Computed values

| Formula | Symmetry | System | expt. | Functional | Remark | Result |
|---|---|---|---|---|---|---|
| trigonal WVS2Se2 | P3m1, #156 | - | - | DFT (LDA) | - | net magnetic moment μ 0.07 Bohr magnetons per atom |
| Sr2TiTaO6 | I4/m | - | - | DFT-r2SCAN | - | mean density of states in a window of roughly ±0.2 eV centred on EF 0.221 states/eV per atom |
| rock-salt titanium nitride | Fm-3m, #225 | +4.5% shear strain between [001] and [110] | - | PET-MAD-S 1.6 (machine-learned potential) | - | wavenumber of the lowest-lying optical phonon at the Brillouin zone centre (negative if imaginary) 534.9 cm^-1 |
| InGa4AlN6 | Cm | -1% biaxial strain in the (010) plane | - | HSE06@PBE | - | calculated lowest direct bandgap 2.929 eV |
| hexagonal Hf6GaSn | P-6m2, #187 | - | - | PET-OMat-S (machine-learned potential) | - | elastic stiffness constant C11 69.95 GPa; elastic stiffness constant C12 169.5 GPa; elastic stiffness constant C13 79.07 GPa; elastic stiffness constant C33 168.7 GPa; elastic stiffness constant C44 52.27 GPa |
| InGa2P3 | Imm2 | - | - | DFT-r2SCAN | - | formation energy per atom -0.46 eV/atom |
| TiSiO4 | Cmmm | -1.5% biaxial strain in the (010) plane | Ti0.5Si0.5O2 (alloy): static permittivity = 23 (sol-gel film calcined at 600 C, 0.5 kHz to 13 MHz, approximate) | DFT-PBEsol | doubtful | static dielectric constant 45.3 |
| B1 zinc selenide | - | - | ZnSe (F-43m): volume = 22.55 Å³/atom (diffraction) | RPBE | - | atomic volume 20.1 Å^3/atom |
| LaLuAl2O6 | R32 | - | - | DFT-PBEsol | - | mh* (harmonic average over directions) 0.922 m₀ |
| tetragonal MgCdPb2O4 | P4mm, #99 | - | - | DFT (LDA) | doubtful: it includes the strain energy of another functional's geometry | formation energy per atom -1.43 eV/atom |
| WMoSi4 | Cmme | - | - | CHGNet 0.3.0 (machine-learned potential) | - | atomic volume 13.6 Å^3/atom |
| BaSrHfZrO6 | P42/mmc | - | - | MS2 | doubtful: it includes the strain energy of another functional's geometry | formation energy per atom -3.50 eV/atom |
| r-BN | R3m | - | bulk modulus = 33.4 GPa (rhombohedral, energy-dispersive XRD) | rVV10 | - | B0 136 GPa |
| LaIn2N3 | P-3m1 | - | - | DFT-PBEsol | - | calculated lowest direct bandgap 0.733 eV |
| tetragonal CdCu2O3 | I-4m2, #119 | - | - | MACE-MPA-0 (machine-learned potential) | doubtful: it relaxed to a cell whose proportions differ from the given one's by over 8% | atomic volume 13.0 Å^3/atom |
| orthorhombic InSc3N4 | Pmm2, #25 | +3% biaxial strain in the (001) plane, other dimensions held | - | DFT-r2SCAN | - | mean NN distance 2.167 angstrom; minimum first-shell distance around Sc 2.121 angstrom; maximum first-shell bond length around scandium 2.345 angstrom |